{"compound": "orthorhombic TlOBr", "space_group": "Pmmn", "method": "rev-vdW-DF2", "polycrystalline shear modulus in the Voigt-Reuss-Hill approximation [GPa]": 13.91, "Hill Young's modulus E_H [GPa]": 35.94, "Poisson's ratio (Hill)": 0.292}
{"compound": "Sc3RhPd2Ga3", "space_group": "P-62m", "method": "LAK", "mean density of states in a window of roughly ±0.2 eV centred on E_F [states/eV per atom]": 0.587}
{"compound": "Nb2Cr3Mo4", "space_group": "P-3m1", "method": "r2SCAN", "mean density of states in a window of roughly ±0.2 eV centred on E_F [states/eV per atom]": 0.541}
{"compound": "trigonal intermetallic CoPt2Cu2", "space_group": "P-3m1", "system": "-1.2% uniaxial strain along [0001]", "method": "r2SCAN", "net magnetic moment μ [Bohr magnetons per atom]": 0.48}
{"compound": "tetragonal Y2SeO6", "space_group": "I-42m", "system": "-1% biaxial strain in the (110) plane", "method": "r2SCAN", "remark": "doubtful", "harmonic average of the effective mass of holes over crystal directions [m₀]": 1.821}
{"compound": "GaAlB2P4", "space_group": "P3m1", "method": "PET-MAD-S 1.6 (machine-learned potential)", "polycrystalline shear modulus in the Voigt-Reuss-Hill approximation [GPa]": 76.97, "Hill Young's modulus E_H [GPa]": 187.1, "C11 [GPa]": 205.1, "C12 [GPa]": 51.58, "C13 [GPa]": 45.76, "C33 [GPa]": 301.9}
{"compound": "triclinic C6H5ClN2", "space_group": "P-1", "method": "LDA", "remark": "doubtful", "electron band mass [m₀]": 7.48}
{"compound": "monoclinic intermetallic Co4PdPt3", "space_group": "Cm", "system": "+1.5% shear strain between [100] and [010]", "method": "PBEsol+DMFT", "theoretical VBM–CBM gap [eV]": 0.00}
{"compound": "tetragonal intermetallic MnPd8", "space_group": "I4/mmm", "method": "LDA", "net magnetic moment μ [Bohr magnetons per atom]": 0.56}
{"compound": "monoclinic C2H4N2Se2", "space_group": "P21/c", "system": "at 2 GPa", "method": "rVV10", "harmonic average of the effective mass of holes over crystal directions [m₀]": 1.676}
{"compound": "tetragonal Hf2Zr2O (hafnium zirconium oxide)", "space_group": "P4/mmm", "method": "HSE06", "mean density of states in a window of roughly ±0.2 eV centred on E_F [states/eV per atom]": 0.496}
{"compound": "YCuGeS3", "space_group": "P21/m", "system": "on the lattice of YCuSnS3", "method": "HSE06", "theoretical smallest valence-to-conduction band gap at the same k-point [eV]": 2.103}
{"compound": "monoclinic C5H5FAtN", "space_group": "P21/m", "method": "PET-MAD-S 1.6+D3(BJ) (machine-learned potential)", "cell volume per atom [A^3/atom]": 14.8}
{"compound": "C5FeO5", "space_group": "C2/c", "system": "at 1 GPa", "method": "r2SCAN+rVV10", "cell volume per atom [A^3/atom]": 13.8, "measured": "C5FeO5 (C2/c) at ambient pressure: volume 16.01 Å³/atom (diffraction)"}
{"compound": "tetragonal intermetallic Co2Al3", "space_group": "I4/mmm", "method": "PET-OMat-S (machine-learned potential)", "remark": "without LO-TO splitting", "highest phonon wavenumber at q = 0 (without LO–TO splitting) [1/cm]": 395}
{"compound": "rhombohedral Se", "space_group": "R-3", "system": "at 3 GPa", "method": "HSE06+D3", "remark": "doubtful: two programs disagree under rev-vdW-DF2", "length of lattice vector a [Å]": 10.94, "average nearest-neighbor distance [Å]": 2.348, "smallest first-neighbour distance of selenium [Å]": 2.348, "d_max from Se to its first coordination shell [Å]": 2.348, "measured": "Se (rhombohedral, R-3) at ambient pressure: a = 11.36, c = 4.43 Å"}
{"compound": "Mn3Sn", "space_group": "P63/mmc", "method": "PBEsol", "density [g cm⁻³]": 8.883, "average nearest-neighbor distance [Å]": 2.494, "length of lattice vector a [Å]": 5.368, "unit cell dimension c [Å]": 4.248, "average nearest-neighbor distance at the 12-coordinate Sn site [Å]": 2.703}
{"compound": "orthorhombic intermetallic Sc8Ru6CoRh", "space_group": "Cmmm", "method": "WC", "mean density of states in a window of roughly ±0.4 eV centred on E_F [states/eV per atom]": 0.830}
{"compound": "monoclinic LiCsTeBr4Cl2", "space_group": "C2", "system": "at 4 GPa", "method": "TASK", "electron band mass [m₀]": 1.17}
{"compound": "Co4PdRu3", "space_group": "P-6m2", "method": "rSCAN", "remark": "not the ground state", "theoretical VBM–CBM gap [eV]": 0.00}
{"compound": "monoclinic Bi6Se5 (bismuth selenide)", "space_group": "C2/m", "method": "PET-MAD-S 1.6 (machine-learned potential)", "cell volume per atom [A^3/atom]": 30.0}
{"compound": "triclinic C7H7Cl2CuN7", "space_group": "P-1", "system": "at 3 GPa", "method": "CHGNet 0.3.0+D3(BJ) (machine-learned potential)", "minimum optical phonon frequency ω_min at the Γ point (imaginary modes negative) [1/cm]": 32.34}
{"compound": "Gd3InO", "space_group": "Pm-3m", "method": "MACE-MPA-0 (machine-learned potential)", "heat of formation [eV per atom]": -1.48}
{"compound": "tetragonal intermetallic FeCo5Ga2", "space_group": "I4/mmm", "method": "WC", "net magnetic moment μ [Bohr magnetons per atom]": 1.11}
{"compound": "Rh2Ni12CuAg", "space_group": "Cmmm", "method": "SevenNet-0 (machine-learned potential)", "remark": "without LO-TO splitting", "highest phonon wavenumber at q = 0 (without LO–TO splitting) [1/cm]": 274}
{"compound": "TaNb2Mo3", "space_group": "I4/mmm", "system": "I4/mmm order with 67% unlike pairs", "method": "LDA", "theoretical VBM–CBM gap [eV]": 0.00}
{"compound": "orthorhombic Pt3Se (platinum selenide)", "space_group": "Cmcm", "method": "HSE06", "cell volume per atom [A^3/atom]": 16.7}
{"compound": "rhombohedral intermetallic Ru3PdGa4", "space_group": "R-3m", "method": "r2SCAN", "density [g cm⁻³]": 10.46, "average nearest-neighbor distance [Å]": 2.574, "length of lattice vector a [Å]": 4.257, "unit cell dimension c [Å]": 20.89, "average nearest-neighbor distance at the 14-coordinate Pd site [Å]": 2.782}
{"compound": "tetragonal intermetallic ScPt6Ag", "space_group": "P4/mmm", "system": "+0.8% biaxial strain in the (001) plane", "method": "r2SCAN+SOC", "cell volume per atom [A^3/atom]": 15.8}
{"compound": "MgZn2Cl6", "space_group": "C2/m", "system": "-2.25% biaxial strain in the (001) plane", "method": "PBE0", "theoretical VBM–CBM gap [eV]": 6.69}
{"compound": "orthorhombic Li2SnTe3 (lithium tin telluride)", "space_group": "Imm2", "method": "TM", "electron band mass [m₀]": 0.27}
{"compound": "rhombohedral Be4CdSSe4", "space_group": "R3m", "method": "PBEsol", "electron band mass [m₀]": 0.37}